{"compound": "CoHf3Sb2Zr3", "space_group": "P-62m, no. 189", "method": "DFT-PBEsol", "remark": "without LO-TO splitting", "highest zone-center phonon [cm⁻¹]": 212}
{"compound": "Hg3MgSe4", "space_group": "Pc, no. 7", "system": "-1% axial strain in the [001] direction", "method": "DFT (r2SCAN)", "lattice constant a [Å]": 7.487, "lattice constant b [Å]": 8.704, "lattice constant c [Å]": 7.443, "density [g/cm³]": 6.818, "mean distance to the nearest neighbour [Å]": 2.625, "shortest distance from Hg to its first shell of neighbours [Å]": 2.667}
{"compound": "CdO5Zn4", "space_group": "Immm, no. 71", "method": "DFT (r2SCAN)", "density [g/cm³]": 7.171, "mean distance to the nearest neighbour [Å]": 2.118, "lattice constant a [Å]": 3.065, "lattice constant b [Å]": 4.435, "lattice constant c [Å]": 15.47, "mean distance from the Cd site to its 6 nearest neighbours [Å]": 2.287}
{"compound": "Hf4LaO14Y3", "space_group": "R-3m, no. 166", "system": "-1.5% equibiaxial strain in (0001), other strain components zero", "method": "DFT-PBEsol", "remark": "doubtful", "hole mass (harmonic mean over directions) [m_e]": 0.753}
{"compound": "CaCr2O8Sr", "space_group": "I-4m2, no. 119", "method": "LAK", "formation energy [eV per atom]": -2.50}
{"compound": "Al3Ru4Ti", "space_group": "Cmcm, no. 63", "method": "DFT (r2SCAN)", "remark": "doubtful: the average over energy may be far from the value at the Fermi level itself, and can even change the other way", "density of states within about 0.4 eV of the Fermi level [states/eV per atom]": 0.644}
{"compound": "GeO4Pb", "space_group": "Cmmm, no. 65", "method": "DFT-PBEsol", "shear modulus (Hill average) [GPa]": 52.47, "Young's modulus (Hill average) [GPa]": 143.2, "Poisson's ratio (Hill average)": 0.364, "longitudinal speed of sound in a polycrystal [km/s]": 5.500, "transverse speed of sound in a polycrystal [km/s]": 2.543, "elastic Debye temperature [K]": 375.4}
{"compound": "CdHg4SeTe4", "space_group": "Imm2, no. 44", "method": "PET-OMAD-S (machine-learned potential)", "remark": "without LO-TO splitting", "highest zone-center phonon [cm⁻¹]": 153}
{"compound": "Ge2I6Sr", "space_group": "C2/m, no. 12", "system": "+2% equibiaxial strain in (001), other strain components zero", "method": "rev-vdW-DF2", "energy relative to the unstrained cell [meV/atom]": 3.015, "mean in-plane stress, positive in tension [GPa]": 0.612}
{"compound": "Pd3Ag6Sn2Bi", "space_group": "P3m1", "method": "PET-OMat-S (machine-learned potential)", "formation energy [eV per atom]": -0.13}
{"compound": "Ti4Ni3", "space_group": "P6/mmm", "method": "RPA@r2SCAN", "formation energy [eV per atom]": -0.28}
{"compound": "CoGaSm", "space_group": "P4/nmm, no. 129", "method": "PET-OMat-S (machine-learned potential)", "formation energy [eV per atom]": -0.43}
{"compound": "AsBGaP", "space_group": "R3m, no. 160", "system": "biaxially strained by -1.2% in the (0001) plane", "method": "GW (G₀W₀@r2SCAN)", "calculated smallest direct gap [eV]": 2.247}
{"compound": "O6Sn2Ti", "space_group": "P312, no. 149", "method": "rigid-ion Morse (force field)", "volume [Å³ per atom]": 11.4}
{"compound": "CdNbPt2", "space_group": "P4/mmm", "method": "PET-OMAD-S (machine-learned potential)", "remark": "without LO-TO splitting", "highest zone-center phonon [cm⁻¹]": 216}
{"compound": "rock-salt magnesium telluride", "system": "under uniaxial strain of +1% in the [001] direction, other dimensions fixed", "method": "DFT-PBEsol", "median energy of the optical transitions [eV]": 4.169, "energy relative to the unstrained cell [meV/atom]": 0.759, "uniaxial stress, positive in tension [GPa]": 0.947}
{"compound": "Fe3HfTa2", "space_group": "P4/mmm, no. 123", "system": "in the unit cell of NbTa2Fe3", "method": "TPSS", "density of states within about 0.2 eV of the Fermi level [states/eV per atom]": 0.719, "spin polarisation near the Fermi level [%]": 68.15, "largest spin moment on one atom [μB]": 1.057}
{"compound": "Ge2MgNi", "space_group": "Cmcm, no. 63", "method": "DFT (r2SCAN)", "volume [Å³ per atom]": 16.4}
{"compound": "rock-salt mercury monoxide", "space_group": "Fm-3m, no. 225", "system": "P = 8 GPa", "method": "MS2", "volume [Å³ per atom]": 13.6, "expt.": "HgO (Imm2) at ambient pressure: volume = 16.13 Å³/atom (diffraction)"}
{"compound": "ZrTa5C3Ge3", "space_group": "P3m1", "method": "DFT-PBEsol", "formation energy [eV per atom]": 0.14}
{"compound": "C3Ge4Si", "space_group": "I-42m, no. 121", "system": "+4.5% equibiaxial strain in (100), other strain components zero", "method": "DFT-PBEsol", "energy relative to the unstrained cell [meV/atom]": 53.16, "mean in-plane stress, positive in tension [GPa]": 12.37}
{"compound": "Al2As7B3Ga2", "space_group": "R3m, no. 160", "method": "DFT (r2SCAN)", "volume [Å³ per atom]": 18.9}
{"compound": "tetragonal scheelite lutetium orthoniobate", "method": "hybrid DFT (HSE06)", "calculated smallest direct gap [eV]": 5.576, "hole mass (harmonic mean over directions) [m_e]": 2.025}
{"compound": "Co3Mo4Rh8Ru", "space_group": "Cm, no. 8", "method": "DFT (r2SCAN)", "density [g/cm³]": 11.39, "mean distance to the nearest neighbour [Å]": 2.625, "lattice constant a [Å]": 10.77, "lattice constant b [Å]": 8.597, "lattice constant c [Å]": 5.395, "β of the conventional cell [°]": 119.9}